Simulation summary

RPBE predicts that ferruccite (NaBF4) (#63) has an atomic volume of 13.3 Å^3/atom. When it is measured, the volume is 12.11 Å³/atom (diffraction).